Computed values

formula, symmetry, system, theory, V/N [Å³ per atom], experiment
kotulskite (PdTe), P63/mmc, -, DFT-PBEsol, 21, volume = 21.17 Å³/atom (diffraction)
Zr2Al3, Fdd2, -3% biaxial strain in the (001) plane, rVV10, 18, -
SnC14Si, R3m, -, DFT-PBEsol, 7, -
Co2RuW2Si4, P3m1, -, DFT-HSE06, 14, -
TiHf2ScC4, P2/m, -, DFT-PBEsol, 12, -
WHfO5, C2/m, uniaxially strained by +1% along [001], DFT-r2SCAN, 14, -
Sn2CoCu3Ag2, Pm, -, DFT-PBEsol, 15, -
RhGe4, P3_121, -, DFT-PBEsol, 17, -
W2MoTa3C3, P3m1, -, DFT-HSE06, 13, -
WO2 (tungsten dioxide), I4_1/amd, -, r²SCAN+D3(BJ), 11, WO2 (P21/c): volume = 11.09 Å³/atom (diffraction)
L12 Pd3Ti, -, -1% (111) biaxial strain, DFT-PBEsol, 14, unstrained Pd3Ti (Pm-3m): volume = 13.94 Å³/atom (diffraction)
YAgO2, P63/mmc, -, DFT-PBEsol, 16, -
Mg2PbO3, Immm, -, MACE-MPA-0 (machine-learned potential), 13, -
IrV3TiZr, R3m, -, PET-OMat-S (machine-learned potential), 16, -
Ca3YNP2, Immm, -0.75% uniaxial strain along [001], DFT-r2SCAN, 22, -
Al4BN4As, R3m, -, DFT-PBEsol, 11, -
Li8AuCu, I4_1/a, +0.5% (001) biaxial strain, optPBE-vdW, 16, -
RaAs2O6, P-31m, -, DFT-HSE06, 14, -
Sr2NF (strontium nitride fluoride), Fd-3m, -, DFT-PBEsol, 19, -
ReWS2Te2, Cm, at 6 GPa, rVV10, 20, -
ordered Nb3In0.5Ga0.5, Pm-3, uniaxially strained by +1.2% along [111], DFT-PBEsol, 18, -
RuSe2 (ruthenium diselenide), P4_2/mnm, -, DFT (LDA), 19, RuSe2 (Pa-3): volume = 17.41 Å³/atom (diffraction)
In4N3P, Cm, +0.8% (001) biaxial strain, PET-MAD-S 1.6 (machine-learned potential), 18, -
W3Ta2, R-3m, uniaxially strained by -4.5% along [0001], DFT-r2SCAN, 16, -